Crystal, Symmetry, Case, Functional, Remark, Result, measured
Ti5Pt4NiGe5, "R3m, no. 160", -, PET-OMat-S (machine-learned potential), -, G_Hill 59.91 GPa; modulus of elasticity (Hill average) 158.7 GPa; c11 239.2 GPa; c12 112.9 GPa; c13 98.54 GPa; c33 259.0 GPa, -
Sr2IrPt3Al4, "P-4m2, no. 115", -, DFT-PBEsol, -, c33 154.9 GPa; c44 46.14 GPa; Hill-averaged Poisson ratio 0.337; longitudinal sound velocity vl (polycrystalline) 4.245 km s⁻¹; S-wave velocity of the polycrystalline material 2.107 km s⁻¹; θD from elastic constants 263.5 K, -
ordered W0.5Mo0.5S1.5Se0.5, -, "2D slab, in-plane uniaxial ε = +2%, ⊥ shortest lattice translation, other dimensions kept constant", HISS, doubtful, ionization potential (IP) 6.51 eV, -
TiNbMo6, "P4/mmm, no. 123", -, DFT (r2SCAN), -, V/N 15.9 Å^3/atom, -
Nb2AlGa, C2/c, -, DFT-PBEsol, -, average DOS within approximately ±0.4 eV of the Fermi level 0.357 states/eV per atom; relative energy vs. P2/c ordering 1.742 meV/atom, -
VPt3Se6Te2, "P3m1, no. 156", -, DFT (r2SCAN), -, magnetic moment per atom 0.13 μB/atom, -
C6H14N2Te10, P-1, -, r²SCAN+D4, -, calculated minimum direct energy gap 1.341 eV, -
C8H8Br4, "P21/c, no. 14", -, HSE06+D3, -, cell length a 6.658 angstrom; lattice constant b 12.64 angstrom; lattice parameter c 8.476 angstrom; ρ_calc 2.539 g cm⁻³; mean nearest-neighbour distance 1.298 angstrom; β (conventional cell) 129.0 degrees, "a = 6.603 Å (173 K, X-ray diffraction, on the paper's own axes)"